When a Sn substitutional on Sb in Ca1 Sb1 Sr1 (I4/mmm, #139) (substituted fraction x = 1/10) is calculated with HSE06, the calculated largest E$_g$ near the Fermi energy is 0.472 eV, the calculated HOMO-LUMO gap is 0.000 eV, the net spin magnetisation per cell is 1 Bohr magnetons and the largest atomic spin magnetic moment is 0.030 Bohr magnetons.
When a Mn substitutional on Te in paratellurite (tellurium dioxide) (substituted fraction x = 1/16) is calculated with HSE06, the calculated largest E$_g$ near the Fermi energy is 2.540 eV, the calculated HOMO-LUMO gap is 2.540 eV, the net spin magnetisation per cell is 3 Bohr magnetons and the largest atomic spin magnetic moment is 2.857 Bohr magnetons. When undoped TeO2 (P41212) is measured, the optical gap is 3.5 eV.
We ran HSE06 on In substituting for Tl in Li2AgTlCl6 (R3) (1 in 4) (remark: doubtful) and found that its calculated largest E$_g$ near the Fermi energy is 2.680 eV.
We ran PBEsol on a Li substitutional on Zn (site 1 of 3) in Cd1 Te2 Zn1 (P1, #1) (substituted fraction x = 1/6) and found that its calculated largest E$_g$ near the Fermi energy is 0.996 eV and its calculated HOMO-LUMO gap is 0.000 eV.
We ran DD-r²SCANH on a Pd substitutional on Zr in zircon (ZrSiO$_4$) (substituted fraction x = 1/6) and found that its calculated largest E$_g$ near the Fermi energy is 3.495 eV and its calculated HOMO-LUMO gap is 2.569 eV. Measurements on undoped ZrSiO4 (body-centred tetragonal, I41/amd) find a band gap of 6.5 eV (approximate experimental value).
We ran r²SCAN+D3(BJ) on a Se substitutional on As (site 1 of 2) in Al7 As2 In1 P6 (Cm, #8) (substituted fraction x = 1/4) and found that its calculated largest E$_g$ near the Fermi energy is 1.495 eV and its calculated HOMO-LUMO gap is 0.000 eV.
When a Ti substitutional on Sn in stannite Cu$_2$HgSnS$_4$ (substituted fraction x = 1/4) is calculated with HSE06, the calculated largest E$_g$ near the Fermi energy is 1.216 eV and the calculated HOMO-LUMO gap is 1.216 eV. In experiments on undoped Cu2HgSnS4 (I-42m), the band gap is 0.83 eV (powder, UV/Vis/NIR diffuse reflectance).
We ran DSH on SnPtS3Se (C2/m) and found that its calculated largest E$_g$ near the Fermi energy is 1.822 eV and its calculated HOMO-LUMO gap is 1.822 eV.
We ran B1WC on In substituting for Al (site 1 of 2) in Ga3AlP4 (P3m1) (1 in 6) and found that its calculated largest E$_g$ near the Fermi energy is 2.281 eV and its calculated HOMO-LUMO gap is 2.281 eV.
When an Y substitutional on Mg in magnesium cyanamide (R-3m, #166) (substituted fraction x = 1/16) is calculated with HSE06 (remark: doubtful: the k-mesh, or the interpolation on it, may be too coarse), the calculated largest E$_g$ near the Fermi energy is 4.376 eV, the net spin magnetisation per cell is 1 Bohr magnetons and the largest atomic spin magnetic moment is 0.154 Bohr magnetons.
When Ag1 Ba1 F5 (P-1, #2) is calculated with HSE06, the calculated largest E$_g$ near the Fermi energy is 4.779 eV and the calculated HOMO-LUMO gap is 3.055 eV.
When a S substitutional on O (next to 4 V) in O7 Si2 V2 (Fd-3m, #227) (substituted fraction x = 1/28) is calculated with RS-DDH, the calculated largest E$_g$ near the Fermi energy is 2.474 eV, the calculated HOMO-LUMO gap is 2.474 eV, the net spin magnetisation per cell is 16 Bohr magnetons and the largest atomic spin magnetic moment is 1.692 Bohr magnetons.
We ran HSE06 on In substituting for Pb in Rb4PbBr6 (R-3c) (1 in 4) and found that its calculated largest E$_g$ near the Fermi energy is 2.031 eV, its calculated HOMO-LUMO gap is 0.983 eV, its net spin magnetisation per cell is 1 Bohr magnetons and its largest atomic spin magnetic moment is 0.394 Bohr magnetons.
We ran LDA on a Mg substitutional on vanadium in Nb1 O5 V1 (Pnma, #62) (substituted fraction x = 1/4) and found that its calculated largest E$_g$ near the Fermi energy is 1.451 eV and its calculated HOMO-LUMO gap is 0.000 eV.
When a Sb substitutional on Te in Be2 Cu1 Ga1 Te4 (I-42m, #121) (substituted fraction x = 1/16) is calculated with HSE06, the calculated largest E$_g$ near the Fermi energy is 1.198 eV and the calculated HOMO-LUMO gap is 0.000 eV.
We ran r²SCANh on a Pb substitutional on Hf in ferroelectric orthorhombic hafnia (substituted fraction x = 1/8) and found that its calculated largest E$_g$ near the Fermi energy is 3.596 eV and its calculated HOMO-LUMO gap is 3.596 eV. In the lab, HfO2 (phase not stated) shows a band gap of 5.6 eV (approximate, gate dielectric).